Computed values

| Crystal | Space group | System | Method | Remark | Result | lab value |
|---|---|---|---|---|---|---|
| triclinic C$_4$H$_5$N$_3$Te | P$\bar{1}$ | - | HSE06+D3(BJ) | - | formation energy 0.08 eV/atom | - |
| K2CaSnO4 | P2/m | - | DFT (PBEsol) | doubtful | hole mass (harmonic mean over directions) 1.239 m_e | - |
| tetragonal VNi$_7$ | I4/mmm | - | r2SCAN meta-GGA | - | volume 10.6 Å³/atom | - |
| cubic RhPtNiGa | F$\bar{4}$3m | biaxial ε$_∥$ = +0.75%, (110) plane | DFT-LDA | - | magnetic moment 0.20 μB/atom | - |
| rhombohedral Sr$_3$SiN$_3$ | R$\bar{3}$ | - | HSE06 hybrid DFT | - | lattice constant a 9.550 Å; lattice constant c 9.614 Å; density 4.369 g/cm³; mean distance to the nearest neighbour 2.119 Å | - |
| tetragonal Ca$_2$NiO$_3$F | P4/nmm | in the Sr$_2$NiO$_3$F lattice | PBEsol+DMFT | - | largest lasting moment of a d shell in the paramagnet 0.992 μB; largest instantaneous moment of a d shell 1.433 μB; mass enhancement of the quasiparticles 3.464 | - |
| tetragonal Cu$_6$AgAuZn$_4$ | I4/mmm | - | r2SCAN meta-GGA | - | formation energy -0.06 eV/atom | - |
| monoclinic BaKBiTe$_3$ | P2$_1$/m | - | HSE06 hybrid DFT | - | computed band gap 1.95 eV | - |
| tetragonal LiZn$_2$ScO$_4$ | I$\bar{4}$2m | in the LiZn$_2$GaO$_4$ lattice | DFT (PBEsol) | - | bulk modulus 134 GPa | - |
| monoclinic Se$_2$S | P2$_1$ | - | rev-vdW-DF2 | doubtful: it relaxed to a cell whose proportions differ from the given one's by over 8% | computed smallest direct gap 1.331 eV | - |
| monoclinic Rh$_2$Co | C2/m | -0.75% axial strain in the [010] direction | DFT (PBEsol) | - | lattice constant a 9.595 Å; lattice constant b 2.632 Å; lattice constant c 6.201 Å; density 11.60 g/cm³; mean distance to the nearest neighbour 2.555 Å; shortest distance from Rh to its first shell of neighbours 2.546 Å | - |
| hexagonal RbLa$_2$TlSe$_4$ | P$\bar{6}$m2 | - | HSE12s | - | computed band gap 2.60 eV | - |
| FeAg2CuO4 | P2/m | - | PET-OMat-S (machine-learned potential) | doubtful: it relaxed to a cell whose proportions differ from the given one's by over 8% | volume 12.5 Å³/atom | - |
| monoclinic La$_6$As$_3$PSe$_2$ | C2/m | - | r2SCAN meta-GGA | - | lattice constant a 18.93 Å; lattice constant b 4.344 Å; lattice constant c 8.700 Å; density 5.945 g/cm³; mean distance to the nearest neighbour 3.040 Å; β of the conventional cell 103.2 ° | - |
| In4NAs3 | P3m1 | +3% uniaxial strain along [0001] | DFT (PBEsol) | - | volume 25.1 Å³/atom | - |
| tetragonal K$_2$LiAg$_3$V$_2$O$_8$ | P$\bar{4}$ | - | r2SCAN meta-GGA | - | computed band gap 2.02 eV | - |
| hexagonal Bi$_3$Se$_3$O | P6$_3$/m | - | r2SCAN meta-GGA | - | volume 28.5 Å³/atom | - |
| tetragonal MgSc$_2$Co | P4/mmm | - | PET-OMat-S (machine-learned potential) | - | lowest optical phonon at the zone centre (negative if imaginary) 128.5 cm⁻¹ | - |
| rhombohedral Nb$_6$Mn$_7$ | R$\bar{3}$m | - | DFT (PBEsol) | - | volume 13.7 Å³/atom | - |
| tetragonal Rb$_3$NaS$_2$ | P$\bar{4}$m2 | in the Cs$_3$NaS$_2$ lattice | HSE06 hybrid DFT | - | computed smallest direct gap 2.601 eV | - |
| ThSi2-type yttrium disilicide | I4$_1$/amd | biaxial ε$_∥$ = +1.2%, (001) plane | r2SCAN-L | - | volume 19.2 Å³/atom | unstrained YSi2 (P6/mmm): volume 17.71 Å³/atom (diffraction) |
| monoclinic NbTe2 | C2/m | +2.25% uniaxial strain along [010] | SevenNet-l3i5 (machine-learned potential) | - | volume 28.8 Å³/atom | unstrained NbTe2 (C2/m): volume 26.20 Å³/atom (diffraction) |
| GeSSe | - | 2D form, in the SnSSe lattice | r2SCAN meta-GGA | - | mean distance to the nearest neighbour 2.553 Å; height between the outermost atoms 2.742 Å; mean distance from the Ge site to its 6 nearest neighbours 2.565 Å | - |
| Cs2Cu2ZrTe4 | C222 | - | B1WC | - | computed smallest direct gap 2.025 eV; median energy of the optical transitions 5.302 eV | - |
| orthorhombic SnO (tin monoxide) | Pmn2$_1$ | - | HSE06+D3(BJ) | doubtful: the differences between the cells may be largely numerical noise or rounding | electron effective mass 0.34 m_e | - |
| rhombohedral Ni$_2$AgAl$_4$ | R3m | - | MACE-MPA-0 (machine-learned potential) | - | bulk modulus 103 GPa | - |
| monoclinic PbSnZnSe$_3$ | P2$_1$/m | - | PBE0 | - | computed band gap 1.84 eV | - |
| LiCl | Pm-3m | - | DFT (PBEsol) | - | energy relative to the rocksalt structure 269.1 meV/atom | - |
| trigonal HfNbSnS$_6$ | P$\bar{3}$1c | - | rev-vdW-DF2 | - | density of states within about 0.4 eV of the Fermi level 0.251 states/eV per atom; energy relative to the P312 order 1.344 meV/atom | - |
| Ba3ZrTi2O9 | P-3m1 | - | SevenNet-l3i5 (machine-learned potential) | - | formation energy -3.13 eV/atom | - |
| orthorhombic In$_3$SiSn$_4$ | Cmmm | - | DFT (PBEsol) | - | formation energy 0.08 eV/atom | - |
| orthorhombic HfTa$_3$Nb$_4$ | Cmmm | - | MACE-MPA-0 (machine-learned potential) | without LO-TO splitting | highest zone-center phonon 169 cm-1 | - |